Q: What does PET-OMat-S (machine-learned potential) give for ZrHf4CN4 (#160)?
A: The V/N is 12 Å³/atom.

Q: What does GW (G0W0 from PBE) give for zinc-blende AlP (#216) (-2% biaxial strain in the (001) plane)?
A: The calculated energy band gap is 2.1 eV.
In the lab, unstrained AlP (F-43m) shows a band gap of 2.52 eV.

Q: What does r2SCAN give for HfS2 (#14) (remark: without LO-TO splitting)?
A: The highest Γ-point phonon frequency is 405 cm⁻¹.
Experiment gives HfS2 (1T, P-3m1) a highest zone-centre phonon of 337.4 cm⁻¹ (single crystal, 300 K, Raman scattering).

Q: What does rev-vdW-DF2 give for MgPb2S2Se (#164) (+2% biaxial strain in the (0001) plane)?
A: The total energy per atom referenced to zero strain is 5.549 meV atom⁻¹ and the mean in-plane stress σ_∥ (positive = tensile) is 1.694 GPa.

Task: estimate the PBE result for FeCa2SbO6 (#11) (at 4.5 GPa) (remark: not the ground state).
Answer: V/N 12 Å³/atom

Task: estimate the PBE+D3(BJ) result for BiAuH4 (#65) (at 3 GPa).
Answer: V/N 12 Å³/atom

Q: What does r2SCAN+D3(BJ) give for ordered Cd0.5Hg0.5Br2 (#115) (remark: doubtful: it includes the strain energy of another functional's geometry)?
A: The ΔH_f is -0.9 eV per atom.

Task: estimate the PBEsol result for Li4PCl (R-3m) (-4.5% biaxial strain in the (0001) plane).
Answer: total energy per atom referenced to zero strain 20.74 meV atom⁻¹ and mean in-plane stress σ_∥ (positive = tensile) -4.267 GPa